Computed values

At the a learned potential, on a structure that the potential relaxed and DFT didn't level, LiGdO₂ (P4̄n2) shows a MLIP-relaxed volume (no DFT relaxation) of 12.64 Å³/atom, an E_f (MLIP energy and geometry, not DFT-relaxed) of -3.059 eV per atom and a MLIP energy above competing phases (MLIP-relaxed structure, no DFT relaxation) of 106 meV atom⁻¹.

At the a learned potential, on a structure that the potential relaxed and DFT didn't level, La3Tl4 (I4/mmm) shows a MLIP-relaxed volume (no DFT relaxation) of 29.09 Å³/atom, an E_f (MLIP energy and geometry, not DFT-relaxed) of -0.478 eV per atom and a MLIP energy above competing phases (MLIP-relaxed structure, no DFT relaxation) of 90 meV atom⁻¹.

According to a learned potential, on a structure that the potential relaxed and DFT didn't, SrCrB₂O₅ (Pmma) has a MLIP-relaxed volume (no DFT relaxation) of 12.21 Å³/atom, an E_f (MLIP energy and geometry, not DFT-relaxed) of -2.692 eV per atom and a MLIP energy above competing phases (MLIP-relaxed structure, no DFT relaxation) of 123 meV atom⁻¹.

At the a learned potential, on a structure that the potential relaxed and DFT didn't level, Ba₃SnCl₂ (Cmcm) shows a MLIP-relaxed volume (no DFT relaxation) of 36.95 Å³/atom, an E_f (MLIP energy and geometry, not DFT-relaxed) of -1.793 eV per atom and a MLIP energy above competing phases (MLIP-relaxed structure, no DFT relaxation) of 65 meV atom⁻¹.

At the a learned potential, on a structure that the potential relaxed and DFT didn't level, LiCuAuSi (F-43m) shows a MLIP-relaxed volume (no DFT relaxation) of 13.17 Å³/atom, an E_f (MLIP energy and geometry, not DFT-relaxed) of -0.218 eV per atom and a MLIP energy above competing phases (MLIP-relaxed structure, no DFT relaxation) of 41 meV atom⁻¹.

At the a learned potential, on a structure that the potential relaxed and DFT didn't level, La₂AlGe₂ (P3̄m1) shows a MLIP-relaxed volume (no DFT relaxation) of 28.19 Å³/atom, an E_f (MLIP energy and geometry, not DFT-relaxed) of -0.432 eV per atom and a MLIP energy above competing phases (MLIP-relaxed structure, no DFT relaxation) of 409 meV atom⁻¹.

At the a learned potential, on a structure that the potential relaxed and DFT didn't level, Fe₁₄B₅ (I4/mcm) shows a MLIP-relaxed volume (no DFT relaxation) of 9.90 Å³/atom, an E_f (MLIP energy and geometry, not DFT-relaxed) of -0.078 eV per atom and a MLIP energy above competing phases (MLIP-relaxed structure, no DFT relaxation) of 105 meV atom⁻¹.

According to a learned potential, on a structure that the potential relaxed and DFT didn't, SrY₂TiO₆ (P2₁) has a MLIP-relaxed volume (no DFT relaxation) of 12.85 Å³/atom, an E_f (MLIP energy and geometry, not DFT-relaxed) of -3.652 eV per atom and a MLIP energy above competing phases (MLIP-relaxed structure, no DFT relaxation) of 79 meV atom⁻¹.

According to a learned potential, on a structure that the potential relaxed and DFT didn't, MgCoSi (P6̄2m) has a MLIP-relaxed volume (no DFT relaxation) of 13.81 Å³/atom, an E_f (MLIP energy and geometry, not DFT-relaxed) of -0.231 eV per atom and a MLIP energy above competing phases (MLIP-relaxed structure, no DFT relaxation) of 141 meV atom⁻¹.

At the a learned potential, on a structure that the potential relaxed and DFT didn't level, KMnF₅ (C2/c) shows a MLIP-relaxed volume (no DFT relaxation) of 15.76 Å³/atom, an E_f (MLIP energy and geometry, not DFT-relaxed) of -2.618 eV per atom and a MLIP energy above competing phases (MLIP-relaxed structure, no DFT relaxation) of 65 meV atom⁻¹.

According to a learned potential, on a structure that the potential relaxed and DFT didn't, Y₅Pb₄ (I4/m) has a MLIP-relaxed volume (no DFT relaxation) of 34.54 Å³/atom, an E_f (MLIP energy and geometry, not DFT-relaxed) of -0.419 eV per atom and a MLIP energy above competing phases (MLIP-relaxed structure, no DFT relaxation) of 319 meV atom⁻¹. Experimentally, Y5Pb4 (Pnma) has a formation enthalpy of -0.6245 eV/atom (direct isoperibol calorimetry).

At the a learned potential, on a structure that the potential relaxed and DFT didn't level, LiNiCuSn (F4̄3m) shows a MLIP-relaxed volume (no DFT relaxation) of 13.74 Å³/atom, an E_f (MLIP energy and geometry, not DFT-relaxed) of -0.248 eV per atom and a MLIP energy above competing phases (MLIP-relaxed structure, no DFT relaxation) of 40 meV atom⁻¹.

According to a learned potential, on a structure that the potential relaxed and DFT didn't, Ta2Ni2Ir (I4/mmm) has a MLIP-relaxed volume (no DFT relaxation) of 14.23 Å³/atom, an E_f (MLIP energy and geometry, not DFT-relaxed) of -0.329 eV per atom and a MLIP energy above competing phases (MLIP-relaxed structure, no DFT relaxation) of 126 meV atom⁻¹.

According to a learned potential, on a structure that the potential relaxed and DFT didn't, Ba₂Sr₂Ru₂O₉ (P321) has a MLIP-relaxed volume (no DFT relaxation) of 14.30 Å³/atom, an E_f (MLIP energy and geometry, not DFT-relaxed) of -2.251 eV per atom and a MLIP energy above competing phases (MLIP-relaxed structure, no DFT relaxation) of 24 meV atom⁻¹.

According to a learned potential, on a structure that the potential relaxed and DFT didn't, Mg₂FeTcO₆ (R3) has a MLIP-relaxed volume (no DFT relaxation) of 10.31 Å³/atom, an E_f (MLIP energy and geometry, not DFT-relaxed) of -2.132 eV per atom and a MLIP energy above competing phases (MLIP-relaxed structure, no DFT relaxation) of 75 meV atom⁻¹.

According to a learned potential, on a structure that the potential relaxed and DFT didn't, Na₅CuO₄ (P4̄2m) has a MLIP-relaxed volume (no DFT relaxation) of 13.82 Å³/atom, an E_f (MLIP energy and geometry, not DFT-relaxed) of -0.915 eV per atom and a MLIP energy above competing phases (MLIP-relaxed structure, no DFT relaxation) of 417 meV atom⁻¹.

At the a learned potential, on a structure that the potential relaxed and DFT didn't level, K2MnP (P4/nmm) shows a MLIP-relaxed volume (no DFT relaxation) of 37.37 Å³/atom, an E_f (MLIP energy and geometry, not DFT-relaxed) of -0.374 eV per atom and a MLIP energy above competing phases (MLIP-relaxed structure, no DFT relaxation) of 3 meV atom⁻¹.

At the a learned potential, on a structure that the potential relaxed and DFT didn't level, Li₉Sn₂Si (P6̄m2) shows a MLIP-relaxed volume (no DFT relaxation) of 16.34 Å³/atom, an E_f (MLIP energy and geometry, not DFT-relaxed) of -0.351 eV per atom and a MLIP energy above competing phases (MLIP-relaxed structure, no DFT relaxation) of 30 meV atom⁻¹.

At the a learned potential, on a structure that the potential relaxed and DFT didn't level, Na₈TiO₆ (R3̄) shows a MLIP-relaxed volume (no DFT relaxation) of 12.02 Å³/atom, an E_f (MLIP energy and geometry, not DFT-relaxed) of -1.796 eV per atom and a MLIP energy above competing phases (MLIP-relaxed structure, no DFT relaxation) of 167 meV atom⁻¹.

According to a learned potential, on a structure that the potential relaxed and DFT didn't, BeB₂C₂ (Pnma) has a MLIP-relaxed volume (no DFT relaxation) of 7.62 Å³/atom, an E_f (MLIP energy and geometry, not DFT-relaxed) of -0.114 eV per atom and a MLIP energy above competing phases (MLIP-relaxed structure, no DFT relaxation) of 63 meV atom⁻¹.

At the a learned potential, on a structure that the potential relaxed and DFT didn't level, Ti₂ZnSi (P4/nmm) shows a MLIP-relaxed volume (no DFT relaxation) of 15.72 Å³/atom, an E_f (MLIP energy and geometry, not DFT-relaxed) of -0.276 eV per atom and a MLIP energy above competing phases (MLIP-relaxed structure, no DFT relaxation) of 273 meV atom⁻¹.

At the a learned potential, on a structure that the potential relaxed and DFT didn't level, KBi₅Fe₂O₁₂ (P1) shows a MLIP-relaxed volume (no DFT relaxation) of 13.92 Å³/atom, an E_f (MLIP energy and geometry, not DFT-relaxed) of -1.258 eV per atom and a MLIP energy above competing phases (MLIP-relaxed structure, no DFT relaxation) of 87 meV atom⁻¹.

According to a learned potential, on a structure that the potential relaxed and DFT didn't, Fe₂CdAsN (Cmcm) has a MLIP-relaxed volume (no DFT relaxation) of 13.47 Å³/atom, an E_f (MLIP energy and geometry, not DFT-relaxed) of 0.146 eV per atom and a MLIP energy above competing phases (MLIP-relaxed structure, no DFT relaxation) of 248 meV atom⁻¹.

At the a learned potential, on a structure that the potential relaxed and DFT didn't level, HgAuTeI (Pmma) shows a MLIP-relaxed volume (no DFT relaxation) of 31.40 Å³/atom, an E_f (MLIP energy and geometry, not DFT-relaxed) of -0.090 eV per atom and a MLIP energy above competing phases (MLIP-relaxed structure, no DFT relaxation) of 119 meV atom⁻¹.

According to a learned potential, on a structure that the potential relaxed and DFT didn't, Li4SbO5 (P-1) has a MLIP-relaxed volume (no DFT relaxation) of 9.31 Å³/atom, an E_f (MLIP energy and geometry, not DFT-relaxed) of -1.957 eV per atom and a MLIP energy above competing phases (MLIP-relaxed structure, no DFT relaxation) of 74 meV atom⁻¹.

According to a learned potential, on a structure that the potential relaxed and DFT didn't, NaAgF₄ (C2/m) has a MLIP-relaxed volume (no DFT relaxation) of 13.35 Å³/atom, an E_f (MLIP energy and geometry, not DFT-relaxed) of -1.707 eV per atom and a MLIP energy above competing phases (MLIP-relaxed structure, no DFT relaxation) of 18 meV atom⁻¹. When NaAgF4 (I4/mcm) is measured, the volume is 13.50 Å³/atom (diffraction).

At the a learned potential, on a structure that the potential relaxed and DFT didn't level, SrLaCoGeO₆ (R3) shows a MLIP-relaxed volume (no DFT relaxation) of 10.89 Å³/atom, an E_f (MLIP energy and geometry, not DFT-relaxed) of -2.581 eV per atom and a MLIP energy above competing phases (MLIP-relaxed structure, no DFT relaxation) of 80 meV atom⁻¹.

According to a learned potential, on a structure that the potential relaxed and DFT didn't, TmSbTeO6 (P-3) has a MLIP-relaxed volume (no DFT relaxation) of 15.34 Å³/atom, an E_f (MLIP energy and geometry, not DFT-relaxed) of -2.105 eV per atom and a MLIP energy above competing phases (MLIP-relaxed structure, no DFT relaxation) of 88 meV atom⁻¹.

At the a learned potential, on a structure that the potential relaxed and DFT didn't level, GdAg₄Cd₅ (C2/m) shows a MLIP-relaxed volume (no DFT relaxation) of 19.78 Å³/atom, an E_f (MLIP energy and geometry, not DFT-relaxed) of -0.089 eV per atom and a MLIP energy above competing phases (MLIP-relaxed structure, no DFT relaxation) of 73 meV atom⁻¹.

At the a learned potential, on a structure that the potential relaxed and DFT didn't level, Y₂Co₉Ni₆Cu₂ (R3̄m) shows a MLIP-relaxed volume (no DFT relaxation) of 12.59 Å³/atom, an E_f (MLIP energy and geometry, not DFT-relaxed) of -0.134 eV per atom and a MLIP energy above competing phases (MLIP-relaxed structure, no DFT relaxation) of 38 meV atom⁻¹.

At the a learned potential, on a structure that the potential relaxed and DFT didn't level, LiBiSe₂ (Pnnm) shows a MLIP-relaxed volume (no DFT relaxation) of 24.09 Å³/atom, an E_f (MLIP energy and geometry, not DFT-relaxed) of -0.696 eV per atom and a MLIP energy above competing phases (MLIP-relaxed structure, no DFT relaxation) of 52 meV atom⁻¹.

At the a learned potential, on a structure that the potential relaxed and DFT didn't level, lithium metaperiodate (P2/c) shows a MLIP-relaxed volume (no DFT relaxation) of 10.84 Å³/atom, an E_f (MLIP energy and geometry, not DFT-relaxed) of -0.780 eV per atom and a MLIP energy above competing phases (MLIP-relaxed structure, no DFT relaxation) of 116 meV atom⁻¹. As measured, LiIO4 (P21/c) has a volume of 14.40 Å³/atom (diffraction).